First-principles data

r²SCAN gives antiperovskite La3AlC a density of states within about 0.4 eV of the Fermi energy of 0.675 states/eV per atom, a shear modulus (VRH average) of 38.28 GPa, a Young's modulus E in the Hill approximation of 94.18 GPa, a C11 of 111.6 GPa, a C12 of 31.45 GPa and a C44 of 37.13 GPa.
vdW-DF2 predicts that Y4As3N [Pm-3m, no. 221] has a K0 of 77 GPa.
PBEsol predicts that HfNbN2 [P-6m2, no. 187] (1/1 superlattice) has an intrinsic resistivity at 300 K of 24 uOhm cm.
rVV10 gives Sb2S2Se [R-3m, no. 166] (ε_biax = -0.75% in the (0001) plane) a lowest optical-branch frequency at the BZ center (negative for an imaginary mode) of 52.03 cm-1.
HSEsol predicts that Pd2Au8InSn [P-1, no. 2] has a theoretical energy band gap of 0.0 eV.
HSE06+D3(BJ) gives PdNb2S4Se2 [C2/m, no. 12] a V/N of 19 A^3/atom.
rVV10 predicts that ordered NbSi0.75Ge0.25S [I-42m, no. 121] has a K0 of 127 GPa.
r²SCAN gives Be3ZnSeTe3 [Pm, no. 6] (ε_biax = +2% in the (100) plane) a V/N of 23 A^3/atom.
TM predicts that Ti2NbRuAl4 [Pmmm, no. 47] (remark: doubtful: it includes the strain energy of another functional's geometry) has a formation energy per atom of -0.4 eV per atom.
PBEsol predicts that HfZrIn [P4/nmm] (remark: without LO-TO splitting) has an ω_max(Γ) of 185 cm-1.
r²SCAN gives ordered Ge0.25Si0.75 [Pmmn, no. 59] a V/N of 21 A^3/atom.
optB88-vdW gives ordered Sn0.5Ge1.5O3 [R3, no. 146] (at p = 1.5 GPa) a V/N of 14 A^3/atom.
PBEsol predicts that ordered Mg0.2Cd0.4Zn0.4O [Imm2, no. 44] has a formation energy per atom of -1.5 eV per atom.
LAK predicts that TiAuIn [F-43m, no. 216] has an electron effective mass m* of 0.90 m_e.
PBEsol predicts that CsCu3SSe [P3m1, no. 156] has a K0 of 19 GPa.
PBEsol gives La3P2O [Immm, no. 71] a K0 of 88 GPa.
In experiments on CO2 (alpha-CO2 (cubic), Pa-3), the highest zone-centre phonon is 2344 cm⁻¹ (film, 65 K, infrared transmission spectroscopy). r²SCAN+D3(BJ) gives carbon dioxide [R-3c, no. 167] (at p = 3 GPa) (remark: without LO-TO splitting) an ω_max(Γ) of 2427 cm-1.
r²SCAN gives HfTaTi2N4 [Pmm2, no. 25] a V/N of 10 A^3/atom.
PBEsol gives RbLiGeF6 [P312] a C33 of 45.21 GPa, a C44 of 14.07 GPa, a Hill-averaged Poisson ratio of 0.293, a longitudinal acoustic velocity (polycrystalline average) of 3.725 km/s, a transverse acoustic velocity vT in polycrystalline form of 2.015 km/s and a Debye temperature from elastic constants of 268.2 K.
HSE06 predicts that HfGa7 [Fm-3m, no. 225] has a V/N of 18 A^3/atom.
r²SCAN+rVV10 predicts that TiNiSi4 [P4/mmm] has a density of states within about 0.2 eV of the Fermi energy of 0.351 states/eV per atom, an intraband plasma frequency ωp (isotropic average) of 3.966 eV, an intraband plasma energy for polarisation parallel to the basal plane of 3.874 eV, an intraband plasma frequency ωp (E ∥ c) of 4.145 eV, a directionally averaged resistivity–mean free path product of 16.43 10⁻¹⁶ Ω m² and a product of resistivity and electron mean free path in the ab plane of 17.95 10⁻¹⁶ Ω m².
HSE06 gives Ca2ZnO3 [Immm, no. 71] a lattice constant a of 3.260 angstrom, a b-axis lattice constant of 4.713 angstrom, a c-axis length of 9.744 angstrom, a calculated density of 4.293 g/cm³ and an avg. NN distance rNN of 2.248 angstrom.
PET-MAD-S 1.6 (machine-learned potential) gives In3Ga2AsBi4 [Imm2, no. 44] a K0 of 41 GPa.
r²SCAN predicts that ordered In0.5Al0.5Bi [P-4m2, no. 115] (remark: without LO-TO splitting) has an ω_max(Γ) of 293 cm-1.
In the lab, unstrained SrO (NaCl type, Fm-3m) shows a band gap of 6.0 eV (approximate). M05 gives rock-salt strontium monoxide (uniaxially strained by -2.4% along [111], zero transverse strain) a theoretical energy band gap of 6.0 eV.
r²SCAN predicts that L10 AuCu [P4/mmm, no. 123] ([100] axis strained uniaxially by -1%) (remark: without LO-TO splitting) has an ω_max(Γ) of 192 cm-1.
AK13 gives ordered Ga0.6In0.4As0.8Sb0.2 [Cm, no. 8] a hole eff. mass (directional harmonic avg.) of 0.120 m_e.
HSE06 predicts that Zr4Ta4AgAu3 [I4mm, no. 107] has a density of states within about 0.4 eV of the Fermi energy of 0.657 states/eV per atom and an E_mix (ref. ZrTaAg and ZrTaAu, both P4/nmm) of -2.876 meV atom⁻¹.
MACE-MPA-0 (machine-learned potential) gives Ta2Pb [I4/mmm, no. 139] (ε_biax = -1.2% in the (110) plane) (remark: without LO-TO splitting) an ω_max(Γ) of 147 cm-1.
r²SCAN gives ordered Sn0.25Si0.75 [R-3m, no. 166] (ε_biax = -1.5% in the (0001) plane) a lattice strain Δd/d0 of the (0001) planes of 0.636 %.
MACE-MPA-0 (machine-learned potential) gives LuCo2Ge2 [I4/mmm] (remark: without LO-TO splitting) an ω_max(Γ) of 269 cm-1.
PBEsol gives KCaSb [P63/mmc, no. 194] a K0 of 29 GPa.